[r2SCAN with independent particles and HSE06's gap, at long wavelengths] Cu₆Ge₂HI₆Br (space group P3m1, #156): long-wavelength birefringence in the independent-particle approximation = 0.082, zero-frequency IPA refractive index n(0) = 2.51
[r2SCAN+U with independent particles and r2SCAN+U's gap, at long wavelengths] Fe₄O₅ (space group Cmcm, #63): long-wavelength birefringence in the independent-particle approximation = 0.326, zero-frequency IPA refractive index n(0) = 2.62
[r2SCAN with independent particles and HSE06's gap, at long wavelengths] Zn₃Ge₂Te₅ (space group Cm, #8): long-wavelength birefringence in the independent-particle approximation = 0.581, zero-frequency IPA refractive index n(0) = 3.52
[r2SCAN with independent particles and HSE06's gap, at long wavelengths] SiP₄Se₂ (space group P-1, #2): long-wavelength birefringence in the independent-particle approximation = 0.535, zero-frequency IPA refractive index n(0) = 2.79
[r2SCAN with independent particles and G0W0's gap, at long wavelengths] cubic BAs: long-wavelength birefringence in the independent-particle approximation = 0.000, zero-frequency IPA refractive index n(0) = 2.88; vs experiment: refractive index 3.29 (zincblende, 298 K)
[r2SCAN+U with independent particles and r2SCAN+U's gap, at long wavelengths] VCrFe₂O₆ (space group R3, #146): long-wavelength birefringence in the independent-particle approximation = 0.173, zero-frequency IPA refractive index n(0) = 2.63
[r2SCAN+rVV10 with independent particles and HSE06's gap, at long wavelengths] ZnY₂S₄ thiospinel: long-wavelength birefringence in the independent-particle approximation = 0.000, zero-frequency IPA refractive index n(0) = 2.39
[r2SCAN+U with independent particles and r2SCAN+U's gap, at long wavelengths] CuTbO₃ (space group Pnma, #62): long-wavelength birefringence in the independent-particle approximation = 0.213, zero-frequency IPA refractive index n(0) = 3.37
[r2SCAN+rVV10 with independent particles and HSE06's gap, at long wavelengths] V₂MgS₄ (space group Pnnm, #58): long-wavelength birefringence in the independent-particle approximation = 0.923, zero-frequency IPA refractive index n(0) = 3.40
[r2SCAN with independent particles and G0W0's gap, at long wavelengths] NbMg₆O₈ (space group Cmmm, #65): long-wavelength birefringence in the independent-particle approximation = 0.229, zero-frequency IPA refractive index n(0) = 1.85
[r2SCAN with independent particles and HSE06's gap, at long wavelengths] GaAsHBr (space group P3m1): long-wavelength birefringence in the independent-particle approximation = 0.281, zero-frequency IPA refractive index n(0) = 2.36
[r2SCAN+D4 with independent particles and HSE06's gap, at long wavelengths] GeSe2 (space group Ibam): long-wavelength birefringence in the independent-particle approximation = 0.327, zero-frequency IPA refractive index n(0) = 2.42; vs experiment: GeSe2 (phase not stated): refractive index 3.32 (at 589 nm, greatest principal value)
[r2SCAN with independent particles and HSE06's gap, at long wavelengths] LaAcTc2O10 (space group P-4m2): long-wavelength birefringence in the independent-particle approximation = 0.117, zero-frequency IPA refractive index n(0) = 2.09
[r2SCAN+rVV10 with independent particles and HSE06's gap, at long wavelengths] Cd₁₁Ge₂Te₁₁ (space group Pmm2, #25): long-wavelength birefringence in the independent-particle approximation = 0.055, zero-frequency IPA refractive index n(0) = 2.89
[r2SCAN+rVV10 with independent particles and HSE06's gap, at long wavelengths] Ga₂As₂HBr (space group R3m, #160): long-wavelength birefringence in the independent-particle approximation = 0.257, zero-frequency IPA refractive index n(0) = 2.66
[r2SCAN+rVV10 with independent particles and HSE06's gap, at long wavelengths] Cu₂BaO₄ (space group Cmmm, #65): long-wavelength birefringence in the independent-particle approximation = 0.649, zero-frequency IPA refractive index n(0) = 2.09
[r2SCAN+U with independent particles and r2SCAN+U's gap, at long wavelengths] Y2Cu2O5 (space group Pnma): long-wavelength birefringence in the independent-particle approximation = 0.054, zero-frequency IPA refractive index n(0) = 2.21
[r2SCAN with independent particles and HSE06's gap, at long wavelengths] Ga2Se5 (space group I4/m): long-wavelength birefringence in the independent-particle approximation = 0.739, zero-frequency IPA refractive index n(0) = 3.26
[r2SCAN+rVV10 with independent particles and HSE06's gap, at long wavelengths] NbAl₃O₆ (space group P6₃/mmc, #194): long-wavelength birefringence in the independent-particle approximation = 0.542, zero-frequency IPA refractive index n(0) = 2.25
[r2SCAN+rVV10 with independent particles and HSE06's gap, at long wavelengths] InS (space group P-3m1): long-wavelength birefringence in the independent-particle approximation = 0.150, zero-frequency IPA refractive index n(0) = 2.57
[r2SCAN with independent particles and HSE06's gap, at long wavelengths] orthorhombic Ga₂Se₃: long-wavelength birefringence in the independent-particle approximation = 0.099, zero-frequency IPA refractive index n(0) = 2.68; vs experiment: Ga2Se3 (F-43m): refractive index 2.7 (Wemple-DiDomenico fit to the index from reflectance below the gap)
[an independent-particle absorption spectrum (r2SCAN, shifted to HSE06's gap)] La2AcRhO7 (space group Cmcm): long-wavelength birefringence in the independent-particle approximation = 0.124, difference in optical absorption threshold between polarizations = 0.00 eV, zero-frequency IPA refractive index n(0) = 2.66, high-frequency dielectric constant ε_∞ in the independent-particle approximation = 7.10, theoretical maximum solar cell efficiency for a film 50 nm thick = 13.9 %, theoretical absorption onset offset E_onset − E_g = 0.24 eV
[r2SCAN+U with independent particles and r2SCAN+U's gap, at long wavelengths] TcCrYCaO₆ (space group P2₁, #4): long-wavelength birefringence in the independent-particle approximation = 0.032, zero-frequency IPA refractive index n(0) = 2.39
[r2SCAN with independent particles and HSE06's gap, at long wavelengths] ZnSi₇As₂ (space group I-4m2, #119): long-wavelength birefringence in the independent-particle approximation = 0.026, zero-frequency IPA refractive index n(0) = 3.31